formula, symmetry, system, method, result, measured
cubic LaAlO3, "Pm-3m, no. 221", +4.5% biaxial strain in the (111) plane, DFT (PBE), mean atomic volume 11.9 Å^3/atom, unstrained LaAlO3 (Pm-3m): volume = 11.11 Å³/atom (diffraction)
ordered CdS0.5Se0.5, "P4/nmm, no. 129", at 1.5 GPa, rVV10, density 6.308 g/cm³; mean distance to the closest neighbouring atom 2.735 Å; average of the 3 shortest interatomic distances from the Cd site 2.778 Å, -